With TASK, we obtain for C$_{16}$H$_{10}$HgN$_{4}$S$_{4}$ in No. 5 (-2.4% biaxial strain parallel to (001)) a calculated smallest direct gap of 3.127 eV.

With HSEsol, we obtain for NiAlCl$_{6}$ in No. 12 (+3% biaxial strain parallel to (100)) a largest spin moment on one atom of 0.975 μB.

With WC, we obtain for B2CeFe3 in P6/mmm a density of states within about 0.2 eV of the Fermi level of 1.121 states/eV per atom and a largest spin moment on one atom of 0.000 μB.

Calculations on BaSrCl$_{4}$ in No. 123 (+1.6% biaxial strain parallel to (110)) with HSE06 yield a mean electron effective mass of 0.47 electron masses.

Calculations on LaRuC$_{2}$ in No. 76 with r²SCAN yield a lattice constant a of 3.972 Å, a lattice constant c of 15.23 Å, a density of 7.298 g/cm³ and a mean distance to the nearest neighbour of 1.904 Å.

Calculations on YAgAl in No. 12 with BLYP (remark: doubtful: it includes the strain energy of another functional's geometry) yield a formation energy of -0.47 eV per atom.

Calculations on CoReAs$_{2}$ in No. 194 with PBEsol+DMFT yield a largest lasting moment of a d shell in the paramagnet of 0.119 μB, a largest instantaneous moment of a d shell of 1.339 μB and a mass enhancement of the quasiparticles of 1.144.

Measurements on FeTiO3 (R-3) find a volume of 10.53 Å³/atom (diffraction). Calculations on orthorhombic perovskite FeTiO$_{3}$ with r²SCAN (remark: not the ground state) yield a volume of 10.0 Å³ per atom.